Simulation summary

Within GW (G0W0@PBEsol), BrF3 (No. 36) is found to have a calculated band gap of 5.37 eV.
As measured, AlP (zincblende, F-43m) has a Vickers hardness of 9.4 GPa. wurtzite AlP (P63mc) was studied in PBEsol, where its elastic constant C33 equals 171.7 GPa, its elastic constant C44 equals 35.79 GPa, its Poisson's ratio (Hill average) equals 0.284, its Vickers hardness (empirical estimate) equals 6.633 GPa, its longitudinal speed of sound in a polycrystal equals 7.866 km/s and its transverse speed of sound in a polycrystal equals 4.323 km/s.
In3AsSb2 (No. 119) was studied in SCAN, where its volume equals 32.5 Å³ per atom.
Within r2SCAN+rVV10, MgSnSe2 (No. 129) is found to have a formation energy of -0.68 eV per atom.
In experiments on ScN (Fm-3m), the bulk modulus is 221 GPa (powder, synchrotron XRD in a diamond anvil cell to 53.9 GPa). rock salt ScN was studied in PBE, where its bulk modulus equals 201 GPa.
Within GFN1-xTB (tight binding), SnGeSi (Pmm2) (+0.75% uniaxial strain along [001]) is found to have a volume of 26.0 Å³ per atom.
Within PBE, an atomically thin sheet of Bi2Sb4Te9 is found to have a mean electron effective mass of 0.09 electron masses.
In the lab, CoSi2 (Fm-3m) shows a volume of 12.87 Å³/atom (diffraction). CaF2-type CoSi2 was studied in LDA, where its volume equals 12.3 Å³ per atom.
Experimentally, AlCu (C2/m) has a volume of 14.03 Å³/atom (diffraction). Within EAM (force field), η2-AlCu is found to have a volume of 13.4 Å³ per atom.
Within r2SCAN, NaLaAsI (P4/mmm) is found to have a volume of 31.4 Å³ per atom.
Co3Pt2Cu3 (P4mm) was studied in EAM (force field), where its bulk modulus equals 174 GPa.
Within PBE+D3(BJ), LiGaSSe (No. 156) is found to have a density of 3.718 g/cm³, a mean distance to the nearest neighbour of 2.405 Å, a lattice constant a of 3.866 Å, a lattice constant c of 12.95 Å and a mean distance from the Li site to its 4 nearest neighbours of 2.404 Å.